Calculated properties

CdBiS2Cl, sheet / PBEsol / effective mass of electrons: 0.20 m0
Cu$_{2}$Cd$_{3}$Sn$_{3}$O$_{8}$ in C2 / PBEsol / orientationally averaged effective hole mass (harmonic average): 1.156 m0
TaRuCN in P4/mmm, in the TaNbCN lattice / PBE / average DOS within approximately ±0.2 eV of the Fermi level: 0.735 states/eV per atom / ⟨v$_{F}$⟩: 3.549 10⁵ m/s
zinc blende ZnS, biaxially strained by -1% in the (111) plane / PET-OMat-S (machine-learned potential) / average volume per atom: 19.9 A^3/atom [experimental value: unstrained ZnS (F-43m): volume = 19.78 Å³/atom (diffraction)]
WC-type niobium(III) nitride / revPBE+SOC / average DOS within approximately ±0.2 eV of the Fermi level: 0.112 states/eV per atom
GeZn$_{3}$O$_{4}$ in P3m1 / PBE / calculated minimum direct band gap: 0.973 eV
LaScBiAlO$_{6}$ in R3, uniaxial [1$\bar{1}$00] strain of -2.4% / PBE / strain energy: 4.633 meV/atom / uniaxial stress σ (positive in tension): -4.500 GPa
PdZrP$_{2}$ in P4/nmm / PBE / density: 6.698 g/cm^3 / average nearest-neighbour interatomic distance: 2.606 Å / unit-cell edge length a: 3.740 Å / unit-cell parameter c: 9.204 Å / ⟨d$_{NN}$⟩ (Pd site, 8-fold coordination): 2.579 Å
InAlAsBi in Pmm2, in the InAlAsSb lattice / HSE06 (remark: doubtful: the step to a band edge, which was taken from another method's bands, may not hold here) / calculated E$_{g}$: 0.00 eV
Al$_{6}$PNAs$_{4}$ in Pmm2 / PBEsol (remark: doubtful: the result may have an error that comes from the set-up or the analysis) / mean first-shell distance at the Al site: 2.307 Å
4H-SiC in P63mc, -0.5% biaxial strain in the (10-10) plane / HSE06@PBE / calculated minimum direct band gap: 4.404 eV [experimental value: unstrained SiC (3C, F-43m): smallest direct gap = 6.0 eV (298 K)]
HfCo$_{6}$Ge$_{3}$Si$_{3}$ in P$\bar{6}$m2 / MACE-MPA-0 (machine-learned potential) / elastic stiffness coefficient c$_{44}$: 89.62 GPa / VRH Poisson's ratio: 0.279 / speed of sound (longitudinal, polycrystalline): 6.319 km/s / transverse acoustic velocity v$_{T}$ in polycrystalline form: 3.498 km/s / Debye temperature from elastic wave velocities: 498.0 K
La$_{2}$Ag$_{3}$Pd$_{3}$Al$_{4}$ in Amm2 / PET-MAD-S 1.6 (machine-learned potential) / average volume per atom: 19.1 A^3/atom
Cs2CuBiF6 in P4/mmm / PBE+U / average volume per atom: 21.2 A^3/atom
In3GaNAs3 in Pm / LDA / wavenumber of the lowest-lying optical phonon at the Brillouin zone centre (negative if imaginary): 42.35 cm-1
magnesium telluride in Fm$\bar{3}$m / PBE / VRH Poisson's ratio: 0.228 / speed of sound (longitudinal, polycrystalline): 4.293 km/s / transverse acoustic velocity v$_{T}$ in polycrystalline form: 2.548 km/s / Debye temperature from elastic wave velocities: 281.2 K
lutetium(III) phosphate in P6$_{4}$22 / MACE-MPA-0 (machine-learned potential) / average volume per atom: 13.8 A^3/atom [experimental value: LuPO4 (I41/amd): volume = 11.40 Å³/atom (diffraction)]
Na$_{7}$Cr$_{5}$O$_{12}$ in C2/m / PBE+U / highest spin magnetic moment among all atomic sites: 2.980 μB
ordered Hf$_{0.25}$Ti$_{0.75}$Si in Pm, uniaxial [100] strain of -4.5% / PBEsol / calculated E$_{g}$: 0.00 eV
ruthenia in P4$_{2}$/mnm, biaxially strained by -1.2% in the (001) plane / MACE-MPA-0 (machine-learned potential) / average volume per atom: 10.8 A^3/atom [experimental value: unstrained RuO2 (P42/mnm): volume = 10.45 Å³/atom (diffraction)]
KLaZr$_{2}$O$_{6}$ in Pmm2, pressure: 6 GPa / HSE06@PBE / calculated minimum direct band gap: 5.343 eV
ordered InP$_{0.5}$As$_{0.5}$ in P$\bar{4}$m2 / GFN1-xTB (tight binding) (remark: without LO-TO splitting) / top zone-centre optical mode: 327 cm-1
IrCo2 in P-3m1 / LDA (remark: not the ground state; without LO-TO splitting) / top zone-centre optical mode: 312 cm-1
ordered WS$_{1.25}$Te$_{0.75}$ in P3m1, uniaxial [1$\bar{1}$00] strain of +2% / SevenNet-0+D3(BJ) (machine-learned potential) / strain energy: 2.041 meV/atom / uniaxial stress σ (positive in tension): 1.676 GPa
spinel Y2CdS4 in Fd-3m, at 1 GPa / PBEsol (remark: doubtful) / average high-frequency dielectric constant: 6.491 / zero-frequency electronic refractive index (directional average): 2.548
KLaHfTiO$_{6}$ in Pmm2, biaxially strained by +2.4% in the (100) plane / PBEsol / avg. in-plane stress (+ = tension): 6.142 GPa
NbTi in Cmmm / PBE / calculated E$_{g}$: 0.00 eV
CdZnSeTe in Pmm2 / rev-vdW-DF2 / calculated E$_{g}$: 0.36 eV
Sb$_{2}$S$_{2}$Te in I4/mmm, pressure: 2 GPa / PBEsol / unit-cell edge length a: 4.420 Å / unit-cell parameter c: 12.19 Å / density: 6.070 g/cm^3 / average nearest-neighbour interatomic distance: 2.808 Å / minimum first-shell coordination distance d$_{min}$ of Sb: 2.629 Å / distance from antimony to the furthest atom in its first coordination sphere: 2.629 Å
W$_{3}$FeCo$_{2}$C in Fd$\bar{3}$m / PBE / average volume per atom: 12.2 A^3/atom
ordered CdS$_{0.6}$Se$_{0.4}$ in R3m, biaxially strained by +2% in the (0001) plane / HSEsol / calculated minimum direct band gap: 1.594 eV
GaBS$_{2}$ in P$\bar{6}$m2, biaxially strained by -1.2% in the (0001) plane / HSE06@PBE / calculated E$_{g}$: 2.00 eV